{"formula": "Mg6TiO8", "sg": "No. 225", "case": "+1.5% uniaxial strain along [001], other dimensions held", "xc": "HSE", "remark": "without LO-TO splitting", "highest zone-center phonon [cm-1]": 680}
{"formula": "h-MgO", "sg": "P63/mmc", "xc": "SG4", "volume [Å³/atom]": 11, "experiment": "MgO (Fm-3m): volume 9.28 Å³/atom (77 K, diffraction)"}
{"formula": "ordered Hf0.5Ti0.5Se2", "sg": "No. 10", "case": "+1% biaxial strain in the (100) plane", "xc": "optB88-vdW", "density of states within about 0.2 eV of the Fermi level [states/eV per atom]": 0.150, "energy relative to the unstrained cell [meV/atom]": 1.844, "mean in-plane stress, positive in tension [GPa]": 1.252}
{"formula": "gamma′-TiCo3", "case": "-1.5% biaxial strain in the (001) plane", "xc": "r²SCAN", "remark": "doubtful", "volume [Å³/atom]": 11, "experiment": "unstrained TiCo3 (Pm-3m): volume 11.38 Å³/atom (diffraction)"}
{"formula": "ordered SiS0.5Te1.5", "sg": "No. 8", "xc": "r²SCAN+D3(BJ)", "lowest optical phonon at the zone centre (negative if imaginary) [cm⁻¹]": 45.80}
{"formula": "Mg2CdZnO4", "sg": "No. 111", "xc": "GGA-PBEsol", "hole mass (harmonic mean over directions) [m_e]": 0.716, "shear modulus (Hill average) [GPa]": 34.52, "Young's modulus (Hill average) [GPa]": 94.64, "elastic constant C11 [GPa]": 147.1, "elastic constant C12 [GPa]": 111.7}
{"formula": "Ti6Hf2NbIn3", "sg": "Cmmm", "xc": "optB88-vdW", "remark": "doubtful: it includes the strain energy of another functional's geometry", "energy of mixing from Ti2NbIn and Ti2HfIn in the P4/mmm structure [meV/atom]": 5.66}
{"formula": "CaEu5Zn4Ga2", "sg": "I4/mmm", "xc": "PET-OMat-S (machine-learned potential)", "transverse speed of sound in a polycrystal [km/s]": 1.923, "elastic Debye temperature [K]": 213.0}